First-principles data

Ag2ZnIn2S5 [Cm], (010) surface, 4.0 Å film by DFT (PBEsol) → ionization potential 5.52 eV
AgCuAl2Te4 [I-42m], (100) surface, 15.2 Å film by N12 → ionization potential 4.80 eV
beta-CuI [P-3m1], 2D sheet, 3 layers by HISS+SOC → ionization potential 5.64 eV [expt.: CuI (F-43m): ionisation energy = 6 eV (photoemission threshold)]
CoAs2O6 [P-31m], (10-11) slab, 9.1 Å film by DFT (PBEsol) (remark: not the ground state) → ionization potential 6.03 eV
Cs2IrCl4Br2 [I4/mmm], (100) slab, 3.7 Å film by HSE12 (remark: doubtful: this k-mesh is coarse for a metal) → ionization potential 7.29 eV
HgI2, sheet by HISS → ionization potential 7.40 eV
ZrSe2 [P63mc], 2D sheet, 2 layers by DFT-LDA (remark: doubtful) → ionization potential 5.66 eV [expt.: ZrSe2 (P-3m1): ionisation energy = 6.12 eV (single crystal, (001) face, photoemission)]
KAuCl2 [P63/mmc], (11-20) surface, 7.4 Å film by WC → ionization potential 5.54 eV
AcLaS4, (010) film, about 8 Å thick (on the ordered crystal's own axes), with Sc for the outermost Ac by SOGGA → ionization potential 4.64 eV
Mg2C3 [Pnnm], (100) surface, 10.5 Å film by TASK → ionization potential 4.62 eV
ordered Rb0.6Li0.4I [Immm], (010) slab, 12.2 Å film by HISS → ionization potential 6.35 eV
RbHgTlCl6 [P312], (11-20) surface, 13.6 Å film by HISS → ionization potential 8.86 eV
BSe [P-3m1], 2D sheet, 1 layer by LDA+SOC → ionization potential 5.86 eV
CsIO3 [Pmn21], (110) slab, 15.0 Å film by DFT-LDA → ionization potential 5.90 eV
Rb2TlBr3 [Immm], (001) slab, 14.3 Å film by r2SCAN meta-GGA → ionization potential 5.04 eV
PtS2 [R-3m], 2D sheet, 1 layer by rev-vdW-DF2 → ionization potential 6.56 eV
Cs2SiH2F4 [C2/m], (010) slab, 5.9 Å film by HSE06 hybrid DFT → ionization potential 6.33 eV
MgPb2S2Se [P-3m1], (10-10) slab, 14.0 Å film by DFT-LDA → ionization potential 4.93 eV
Mg3HfTi2N6 [C2/m], (010) surface, 4.6 Å film by r2SCAN meta-GGA → ionization potential 4.16 eV
RbTlI2 [R-3m], (10-10) slab, 7.2 Å film by HSE06 hybrid DFT → ionization potential 4.99 eV
Fr2NbSeBr5 [I4mm], (100) slab, 11.3 Å film by DFT (PBEsol) → ionization potential 6.01 eV
Bi5SbS3Te6, sheet by PBEsol+D3(BJ) (remark: doubtful) → ionization potential 5.01 eV
Pb3SnSe4 [I4/mmm], (100) slab, 9.1 Å film by DFT-LDA → ionization potential 4.49 eV
Ga2Al2NP3 [Cm], (010) surface, 7.3 Å film by WC → ionization potential 5.57 eV